DFT results

BeCu₃O₄ in P4₂/mmc, tetragonal was studied in r2SCANh, where its enthalpy of formation equals -1.34 eV atom⁻¹.
BaTl₂GeTe₄ in P4̄2₁c, tetragonal was studied in r2SCAN, where its shear modulus equals 8 GPa and its Young's modulus E equals 20 GPa.
Within r2SCAN+rVV10, KCu2F6 in Ima2 is found to have a magnetic moment of 0.00 μ_B/atom.
Within r2SCAN+rVV10, HgNaAs in P2₁/m, monoclinic is found to have a shear modulus of 10 GPa and a Young's modulus E of 25 GPa.
Within revTPSS, AlFe₃ in Pm3̄n, cubic is found to have a magnetic moment of 1.64 μ_B/atom. In the lab, AlFe3 (Fm-3m) shows a saturation moment per atom of 1.3 μB.
The (112) face of Co₂FeLi in P4/mmm, tetragonal was studied in r2SCAN, where its surface formation energy equals 1.38 J m⁻².
CrWO4 in I41md was studied in HSE06, where its magnetic moment equals 0.67 μ_B/atom.
Within PBEsol, the (110) face of TiAlFeSrN₂ in P2₁/m, monoclinic is found to have a WF of 3.53 eV.
Within r2SCAN, orthorhombic CuSrO₂ is found to have an enthalpy of formation of -1.94 eV atom⁻¹.
MgReF6 in R-3 was studied in r2SCAN, where its volume equals 13.1 Å3/atom.
VCeO₄ in P2₁/m, monoclinic was studied in r2SCAN (remark: the magnetic order is undecided), where its magnetic moment equals 0.17 μ_B/atom.
MnCoNiSi in F-43m was studied in r2SCAN, where its largest atom-resolved magnetic moment equals 3.55 μB, its saturation magnetisation μ_0M_s equals 1.50 T, its magnitude of the spin polarisation of the Fermi-level density of states equals 7 % and its ferromagnetic stabilization energy relative to the lowest competing magnetic order equals 102.8 meV per magnetic atom.
Within r2SCAN+U+rVV10, CuFeRh2O5 in P-6m2 is found to have a bulk modulus K of 207 GPa.
In₂CaO₂ in P3̄m1, trigonal was studied in r2SCAN, where its density equals 5.85 g/cm3, its ΔE vs. competing phases equals 214 meV/atom, its crystal binding energy relative to isolated atoms equals 4.21 eV atom⁻¹ and its density of states at the Fermi level equals 0.23 per eV per atom.
Ti3O5 in C2/c was studied in HSE06, where its volume equals 12.8 Å3/atom. Measurements on it find a volume of 10.68 Å³/atom (300 K, diffraction).
Ge2C in P42/ncm was studied in r2SCAN, where its volume equals 15.8 Å3/atom.
Within r2SCAN, RbTiTe2 in R-3m is found to have a bulk modulus K of 33 GPa.
MnZn2P2 in P-4m2 was studied in r2SCAN+rVV10, where its enthalpy of formation equals -0.36 eV atom⁻¹.
Within r2SCAN, ZrFe₂O₄ in I4̄, tetragonal is found to have a shear modulus of 57 GPa and a Young's modulus E of 156 GPa.
Within r2SCAN, ScTh₂Ca in P2₁/m, monoclinic is found to have a largest atom-resolved magnetic moment of 0.27 μB, a saturation magnetisation μ_0M_s of 0.02 T and a magnitude of the spin polarisation of the Fermi-level density of states of 6 %.
Within r2SCAN+rVV10, Cr₃CdRbCs₃Br₁₂ in R3̄, rhombohedral is found to have a shear modulus of 18 GPa and a Young's modulus E of 45 GPa.
LaNbS4 in P-1 was studied in r2SCAN+rVV10, where its density equals 4.61 g/cm3, its ΔE vs. competing phases equals 62 meV/atom, its crystal binding energy relative to isolated atoms equals 5.53 eV atom⁻¹ and its density of states at the Fermi level equals 0.30 per eV per atom.
Sc₂S₉ in C2/c, monoclinic was studied in r2SCAN+rVV10, where its density equals 2.46 g/cm3 and its crystal binding energy relative to isolated atoms equals 4.24 eV atom⁻¹.
Within r2SCAN, Ba₂AgP₂O₈ in C2/m, monoclinic is found to have a calculated band gap Eg of 0.82 eV.
U3N5 in P63/mmc was studied in r2SCAN, where its largest atom-resolved magnetic moment equals 1.06 μB, its saturation magnetisation μ_0M_s equals 0.33 T, its magnitude of the spin polarisation of the Fermi-level density of states equals 100 % and its ferromagnetic stabilization energy relative to the lowest competing magnetic order equals 5 meV per magnetic atom.
CoRh2 in Pnma was studied in r2SCAN, where its shear modulus equals 107 GPa and its Young's modulus E equals 279 GPa.
Cr₂SrLi₂Se₅ in P6₃/mmc, hexagonal was studied in r2SCAN (remark: the magnetic order is undecided), where its largest atom-resolved magnetic moment equals 3.16 μB, its saturation magnetisation μ_0M_s equals 0.33 T, its magnitude of the spin polarisation of the Fermi-level density of states equals 48 % and its ferromagnetic stabilization energy relative to the lowest competing magnetic order equals 0.0 meV per magnetic atom.
Within r2SCAN+rVV10, SrAlO₅As in C2/c, monoclinic is found to have a shear modulus of 49.2 GPa and a Young's modulus E of 131 GPa.
Within r2SCAN, ZrScMgN₃ in R3m, rhombohedral is found to have a shear modulus of 88 GPa and a Young's modulus E of 229 GPa.
The (211) face of Pt₃Si in I4/mcm, tetragonal was studied in r2SCAN, where its WF equals 5.33 eV.
Co₂FeSc₃ in P4/mmm, tetragonal was studied in r2SCAN, where its density equals 5.30 g/cm3, its ΔE vs. competing phases equals 82 meV/atom and its density of states at the Fermi level equals 0.60 per eV per atom.
Within r2SCAN+rVV10, HgMg₄O₅ in R3̄m, rhombohedral is found to have an enthalpy of formation of -2.49 eV atom⁻¹.